crystal; space group; case; functional; result; measured
monoclinic NbGa intermetallic; P21/m; -; PET-MAD-S 1.6 (machine-learned potential); mean atomic volume 16.5 Å3/atom; -
tetragonal La10CuAu intermetallic; I4/mmm; -; r2SCAN+rVV10+SOC; "electronic DOS in a window of about ±0.4 eV centered on the Fermi energy 1.303 states/eV per atom; La5Au–La5Cu mixing energy (P4/mmm endmembers as reference) 2.146 meV per atom"; -
zinc blende ZnS; F-43m; -; vdW-DF3-opt2; mean atomic volume 19.6 Å3/atom; volume = 19.09 Å³/atom (diffraction)
As2Se3; P-3m1; +0.8% biaxial strain in the (0001) plane; rVV10; computed minimum direct band gap 0.273 eV; unstrained As2Se3 (phase not stated): smallest direct gap = 2.0 eV (single crystal, 300 K, optical absorption)
trigonal SrMgZn2Al2 intermetallic; P-3m1; -; MACE-MPA-0 (machine-learned potential); mean atomic volume 21.7 Å3/atom; -
rhombohedral potassium lanthanum cesium iodide (KLaCs2I6); R3; -; r2SCANh; computed minimum direct band gap 4.724 eV; -
triclinic As3HgMgPSn2; P1; -; PET-OMAD-S+D3(BJ) (machine-learned potential); formation enthalpy -0.09 eV atom⁻¹; -
tetragonal AsB2P; P-4m2; -; PET-OMat-S (machine-learned potential); BP–BAs mixing energy (F-43m endmembers as reference) 18.03 meV per atom; -